Computed values

The (110) surface of Sc4CoCu3 (P4/mmm) (4.5 Å film) was studied in DFT-PBEsol, where its surface energy γ equals 1.38 J/m².
The point defect Zn_Cr in Cr3Ge (Pm-3n) (1 of 24 replaced) was studied in OFR2, where its N(E) within ~0.4 eV of EF equals 0.791 states/eV per atom.
The neutral point defect Vac_H in Li4HF3 (Pm-3m) (32-atom supercell, referenced to the pure elements) was studied in hybrid DFT (HSE06), where its E_form equals 1.88 eV.
Within DFT (r2SCAN), Sc2IrPt3 (R-3m) is found to have a volume of 17.2 Å³ per atom.
Within BEEF-vdW, Mg4Nb4Fe3RuNi4 (P-43m) is found to have a volume of 14.3 Å³ per atom.
Ir substituting for Co in VCo3 (Pm-3m) (1 in 24) was studied in DFT (r2SCAN), where its N(E) within ~0.4 eV of EF equals 0.790 states/eV per atom.
Within HSE12s, the (110) surface of LaOH (F-43m) (6.0 Å film) is found to have a calculated band gap of 3.97 eV.
The neutral point defect Vac_Se (site 1 of 7) in MgZn6Se7 (R3m) (42-atom simulation cell) was studied in DFT (r2SCAN), where its average outward displacement of the defect's nearest neighbors equals -0.299 Å and its maximum host-atom displacement equals 0.637 Å.
the Nb2Cu(101) surface (I4/mcm) (5.7 Å thick film) was studied in DFT (r2SCAN), where its N(E) within ~0.2 eV of EF equals 1.121 states/eV per atom.
The point defect Co_Sn in LiNbO3-type zinc metastannate (1 of 8 replaced) was studied in DFT (r2SCAN), where its lattice parameter along the a axis equals 5.256 Å, its lattice parameter c equals 13.97 Å, its average distance from the impurity site to the 6 nearest atoms equals 2.011 Å and its volume change per atom equals -1.402 %.
Within DFT-PBEsol, the (100) surface of Tl2CdGeS4 (I-42m) (11.5 Å film) is found to have a calculated band gap of 0.97 eV.
Within hybrid DFT (HSE06), a (010) film of KLi2Sb (about 14 Å thick (on the ordered crystal's own axes), with In for the outermost Li) is found to have a calculated band gap of 1.03 eV.
A neutral Al vacancy (site 3 of 4) in Ga2Al4As3Sb3 (Pm) (24-atom cell) was studied in r2SCAN+D3(BJ)-ATM, where its calculated largest Eg near the Fermi energy equals 0.359 eV and its calculated E_LUMO − E_HOMO equals 0.000 eV.
Within DFT-PBEsol, the point defect Bi_Mg in ordered Mg0.4Cd0.6Se0.4Te0.6 (I-4m2) (1 of 6 replaced) (remark: doubtful: the moment doesn't fit the electron count, so bands are partly filled on this k-mesh) is found to have a net spin magnetic moment per cell of 0.631 μB and a largest on-site spin moment of 0.191 μB.
The point defect Ru_Li in LiNbO3-type lithium tantalate (1 of 8 replaced) was studied in DFT (r2SCAN), where its energy of substitution equals 5.82 eV.
Within hybrid DFT (HSE06), the point defect Re_Ta in alpha-tantalum hemicarbide (1 of 18 replaced) is found to have an energy of substitution of 1.47 eV.
A (110) thin film of Sn3AsTe2 (thickness t ≈ 12 Å (ordered-cell indices), Pb substitution at the outermost Sn sites) was studied in hybrid DFT (HSE06), where its workfunction equals 4.34 eV.
Within DFT (r2SCAN), a (100) thin film of TiIrAl2 (≈8-Å-thick layer) is found to have a calculated band gap of 0.00 eV.
the Sc3Ir2In3(10-10) surface (P-62m) (6.4 Å thick film) was studied in DFT (r2SCAN), where its workfunction equals 3.69 eV.
Within DFT (LDA), the point defect As_S in Cu3SbS4 (P-43m) (6.25% As-doped) is found to have a N(E) within ~0.4 eV of EF of 0.415 states/eV per atom.
Within hybrid DFT (HSE06), the point defect Au_Cu (5-fold site) in Sr2MgCu3As4 (C222) (1 of 9 replaced) is found to have a N(E) within ~0.4 eV of EF of 0.101 states/eV per atom.
Cd2Zn4STe2Se3 (Cm) was studied in DFT (r2SCAN), where its hole effective mass mh* harmonically averaged over directions equals 0.264 mₑ and its mixing enthalpy with respect to Cm Cd2Zn4STe5 and Cm Cd2Zn4SSe5 equals 4.085 meV atom⁻¹.
In6Al2Sb3P3As2 (Cm) was studied in DFT-PBEsol, where its ΔEf equals -0.14 eV atom⁻¹.
The point defect Ta_Zn in stannite copper zinc germanium selenide (I-42m) (1 of 4 replaced) was studied in DFT (r2SCAN), where its lattice parameter along the a axis equals 5.665 Å, its lattice parameter c equals 11.15 Å, its average distance from the impurity site to the 4 nearest atoms equals 2.426 Å and its volume change per atom equals 2.685 %.
The neutral point defect Se_Ag (site 2 of 2) in Rb2Ag2ZrSe2Te2 (C2) (36-atom supercell, referenced to the pure elements) was studied in DFT-PBEsol, where its E_form equals 1.25 eV.
Nb3HfV2GeSi2 (Amm2) was studied in PBEsol+DMFT, where its maximum dynamically screened moment of a d shell in the paramagnetic state equals 0.691 μB, its maximum short-time (τ = 0) d-shell moment equals 1.990 μB and its quasiparticle mass enhancement equals 1.452.
AgZn4 (C2/m) was studied in vdW-DF3-opt2, where its N(E) within ~0.2 eV of EF equals 0.272 states/eV per atom.
Within r2SCAN+SOC, the (10-10) surface of Y3CBi (P63/mmc) (17.5 Å film) is found to have a N(E) within ~0.2 eV of EF of 0.864 states/eV per atom.
The point defect Hg_In in CoNi2InSb (P-6m2) (1 of 6 replaced) was studied in hybrid DFT (HSE06) (remark: doubtful), where its net spin magnetic moment per cell equals 14.36 μB.
Pd2PtGe2 (Cmc21) was studied in DFT (r2SCAN), where its ΔEf equals -0.41 eV atom⁻¹.
Within DFT-PBEsol, Mn2Ga5 (P4/mbm) is found to have a N(E) within ~0.4 eV of EF of 0.454 states/eV per atom, a spin polarization near EF of -21.37 % and a largest on-site spin moment of 2.077 μB. Experimentally, it has an ordered moment of 1.777 μB (for Mn, neutron diffraction).
Within DFT (r2SCAN), ordered Sc0.75In0.125Ga0.125N (C2) is found to have an average electron effective mass of 0.45 mₑ.